According to r²SCAN, orthorhombic VPd$_{2}$Zn in Fmmm, No. 69 has a transverse speed of sound in a polycrystal of 2.595 km/s and an elastic Debye temperature of 356.1 K.
According to HSE, tetragonal ordered TiCd$_{0.75}$Hg$_{0.25}$ in I4/mmm, No. 139 (remark: without LO-TO splitting) has a highest zone-center phonon of 224 cm-1.
At the HSE level, rhombohedral GaB$_{4}$N$_{4}$P in R3m, No. 160 shows a computed smallest direct gap of 1.605 eV.
At the r2SCAN+SOC level, trigonal Nb$_{2}$C in P$\bar{3}$m1, No. 164 shows a volume of 14.1 Å³/atom.
At the HSE level, rhombohedral Ir in R$\bar{3}$m, No. 166 shows a lowest optical phonon at the zone centre (negative if imaginary) of 104.3 cm⁻¹.
At the GGA-PBEsol level, Sn2CP4 in Aea2 (remark: without LO-TO splitting) shows a highest zone-center phonon of 1267 cm-1.
According to GGA-PBEsol, rhombohedral PdPt$_{2}$Bi$_{2}$ in R$\bar{3}$m, No. 166 has a density of states within about 0.2 eV of the Fermi level of 0.424 states/eV per atom.
In the lab, unstrained Ta3Au (Pm-3n) shows a volume of 17.78 Å³/atom (diffraction). According to r2SCAN+SOC, A15 Ta$_{3}$Au (-0.5% biaxial strain parallel to (001)) has a volume of 17.5 Å³/atom.